Computed values

## hcp elemental iron [P6_3/mmc], +2% uniaxial strain along [1-100]
HSEsol results
average volume per atom: 9.5 Å^3/atom
lab value: unstrained Fe (Im-3m): volume 11.78 Å³/atom (298 K, diffraction)

## ordered Cd0.25Hg0.75Te [Pmn2_1], -0.75% biaxial strain in the (001) plane
Stillinger-Weber (force field) results
average volume per atom: 33.5 Å^3/atom

## VMo2NbSe8 [P2/m]
PET-OMAD-S (machine-learned potential) results
shear modulus (VRH average): 66.75 GPa
polycrystalline Young's modulus (Hill): 160.0 GPa
Poisson's ratio νH in the Hill approximation: 0.199
vL (polycrystal): 5.012 km/s
isotropic aggregate VS: 3.073 km/s
θD^el: 378.9 K

## MnPd3PtNi3 [P-4m2], on the lattice of MnFe3PtNi3
DFT-r2SCAN results
remark: doubtful
N(E) within ~0.2 eV of EF: 0.869 states/eV per atom
spin polarization near the Fermi level: -52.48 %
maximum local spin moment: 3.740 μB

## LiOsBr6 [R-3m], at 1 GPa
GAM results
net magnetic moment μ: 0.37 μ_B/atom

## Fe2Ga2O5 [P-3m1], spins ferromagnetic
vdW-DF-cx results
N(E) within ~0.4 eV of EF: 0.407 states/eV per atom
spin polarization near the Fermi level: -88.64 %
maximum local spin moment: 3.657 μB

## NbAs2 [C2/m]
BEEF-vdW results
calculated bandgap: 0.00 eV
lab value: band gap 0 eV (a metal, no gap)

## ordered Sn0.2Si0.8C [P3m1]
PET-MAD-S 1.6 (machine-learned potential) results
remark: without LO-TO splitting
highest phonon wavenumber at q = 0 (without LO–TO splitting): 935 cm-1

## Y5CoHg4 [P4/mmm], at 0.5 GPa
DFT-PBEsol results
net magnetic moment μ: 0.05 μ_B/atom

## Ni9InSn2 [P4/mmm]
PET-OMat-S (machine-learned potential) results
remark: without LO-TO splitting
highest phonon wavenumber at q = 0 (without LO–TO splitting): 249 cm-1

## NpIr2Si2 [P4/nmm], +1.5% uniaxial strain along [001]
DFT-HSE06 results
remark: not the ground state
average volume per atom: 16.8 Å^3/atom

## AgNbN2 [R-3m]
DFT-PBEsol results
hole effective mass mh* harmonically averaged over directions: 0.276 m₀